Calculated properties

TiTaN2O (Fmmm)
functional: PBEsol
calculated band gap Eg: 0.00 eV

Ba2ZrSnO6 (P4/mmm), +3% (100) biaxial strain, out-of-plane dimension fixed
functional: HSE06@PBE
calculated band gap Eg: 3.19 eV
measured: unstrained BaZr0.5Sn0.5O3 (alloy, Pm-3m): band gap = 4.2 eV (UV-vis diffuse reflectance at room temperature)

HfSn3S7Se (P3m1), at 3 GPa
functional: rev-vdW-DF2
calculated band gap Eg: 0.52 eV

LuYAl2O6 (P4/mmm)
functional: HSE06@PBE
calculated band gap Eg: 4.79 eV

NbW2MoSi8 (Cmmm), (100) biaxial strain, ε = +1.5%
functional: PBE
calculated band gap Eg: 0.00 eV

AgCuCl2 (P4/mmm)
functional: GW (G0W0 from PBE)
calculated band gap Eg: 1.10 eV

ZrTi3O8 (P2), -1.6% uniaxial strain parallel to [001]
functional: HSE03
calculated band gap Eg: 4.19 eV

Ta2NbMoP4 (P3m1), +4.5% (0001) biaxial strain, out-of-plane dimension fixed
functional: AM05
calculated band gap Eg: 0.00 eV

YGaN2 (Cm)
functional: HSE06@PBE
calculated band gap Eg: 2.47 eV

ZrNiSi2 (P4/mmm)
functional: revPBE
calculated band gap Eg: 0.00 eV

2H-SiC, wurtzite-type initial configuration
functional: LDA
calculated band gap Eg: 2.19 eV
measured: band gap = 3.33 eV (2H, indirect, exciton gap)

MgSnN2 (P3m1)
functional: HSE06
calculated band gap Eg: 0.73 eV
measured: MgSnN2 (alloy, Fm-3m): band gap = 2.3 eV